First-principles data

barium strontium rhodium oxide (BaSrRhO<sub>3</sub>) (C2/m), N<sub>O</sub> (site 2 of 3), 1 in 18 by r2SCAN → lattice constant a 13.72 Å, lattice constant b 3.883 Å, lattice constant c 7.578 Å, mean distance from the doped site to its nearest neighbour 1.863 Å, change in volume per atom 0.507 %
U-Au compound UAu<sub>2</sub> (P6/mmm) by PBEsol (remark: not the ground state) → lattice constant a 4.782 Å, lattice constant c 2.930 Å [experiment: a = 4.756, c = 3.11 Å (diffraction)]
beta-BeO, Si<sub>Be</sub>, 1 in 16 by r2SCAN → lattice constant a 4.717 Å, lattice constant c 2.691 Å, mean distance from the doped site to its 4 nearest neighbours 1.945 Å, change in volume per atom 4.738 %
In<sub>5</sub>P<sub>2</sub>AsSb<sub>2</sub> (Cm) by r2SCAN → lattice constant a 7.580 Å, lattice constant b 21.98 Å, lattice constant c 4.386 Å
niobium arsenide (NbAs<sub>2</sub>) (C2/m) by r2SCAN → lattice constant a 9.375 Å, lattice constant b 3.420 Å, lattice constant c 7.837 Å [experiment: a = 9.356, b = 3.383, c = 7.797 Å (powder X-ray diffraction, on the paper's own axes)]
Hg2CuTi-type CoMn<sub>2</sub>Ge, Pb<sub>Ge</sub>, 1 in 8 by PBEsol (remark: doubtful) → lattice constant a 5.697 Å, mean distance from the doped site to its 8 nearest neighbours 2.589 Å, change in volume per atom 2.639 %
ordered Sn<sub>0.0625</sub>Si<sub>0.9375</sub> (P3m1) by r2SCAN → lattice constant a 3.878 Å, lattice constant c 25.73 Å
ZrHf<sub>3</sub>CN<sub>2</sub> (R3m), Cl<sub>N</sub> (next to 6 Hf), 1 in 8 by r2SCAN → lattice constant a 3.257 Å, lattice constant c 32.24 Å, mean distance from the doped site to its 6 nearest neighbours 2.498 Å, change in volume per atom 2.624 %